At the r2SCAN level, PdScTe (space group F-43m, No. 216) shows a B0 of 90 GPa.
At the r2SCAN level, FePd3 (space group P6_3/mmc, No. 194) shows a B0 of 187 GPa. Measurements on FePd3 (atomically ordered cubic (Cu3Au type), Pm-3m) find a bulk modulus of 183 GPa (high-pressure powder neutron diffraction).
At the r2SCAN+U level, LiCoSiO4 (space group Imma) shows a B0 of 188 GPa.
At the r2SCAN level, Ni2FeO4 (space group Fd-3m, No. 227) shows a B0 of 206 GPa.
At the r2SCAN level, Sc2Hf2C3Cl2 (space group P-3m1) shows a B0 of 59 GPa.
According to r2SCAN, TiGe2O6 (space group C2/c) has a B0 of 95 GPa.
At the r2SCAN level, hexagonal close-packed rhenium shows a B0 of 388 GPa. Experiment gives Re (P63/mmc) a bulk modulus of 372 GPa (hcp, earlier compression experiment).
At the r2SCAN level, Ti3NbC4 (space group I4/mmm, No. 139) shows a B0 of 278 GPa.
According to r2SCAN+rVV10, Rb2AgGaAs2 (space group Ibam) has a B0 of 29 GPa.
According to r2SCAN, Y5Si2B8 (space group P4/mbm, No. 127) has a B0 of 129 GPa.
According to r2SCAN+rVV10, defect chalcopyrite mercury indium selenide has a B0 of 34 GPa.
At the r2SCAN+D4 level, germanium monoselenide (GeSe) (space group R-3m, No. 166) shows a B0 of 31 GPa. Measurements on GeSe (Pnma) find a bulk modulus of 37.9 GPa.
At the r2SCAN level, Ba2SrAu2Al2O5 (space group P1, No. 1) shows a B0 of 61 GPa.
At the r2SCAN+rVV10 level, Ga2GeTe (space group Pmc2_1, No. 26) shows a B0 of 55 GPa.
According to PBEsol, ScMg7N2 (space group P-3m1, No. 164) has a B0 of 58 GPa.
According to r2SCAN, lithium aluminum disulfide (LiAlS2) (space group I-42d, No. 122) has a B0 of 49 GPa.
At the r2SCAN level, K4CuIn5Se10 (space group Cc) shows a B0 of 19 GPa.
At the r2SCAN level, Ba2ScHfO6 (space group Fm-3m) shows a B0 of 145 GPa.
According to r2SCAN+rVV10, MgCdP4 (space group Pc, No. 7) has a B0 of 62 GPa.
According to r2SCAN, BaZr4(PO4)6 (space group R-3, No. 148) has a B0 of 61 GPa.
According to r2SCAN+rVV10, Dy4Mg2HfZrO12 (space group P-1, No. 2) has a B0 of 169 GPa.
At the r2SCAN level, Cs4NiPdBiP3 (space group Amm2, No. 38) shows a B0 of 18 GPa.
According to r2SCAN, NbRuSi (space group P-62m, No. 189) has a B0 of 246 GPa.
According to r2SCAN, CsCu2Se2 (space group I4/mmm, No. 139) has a B0 of 37 GPa.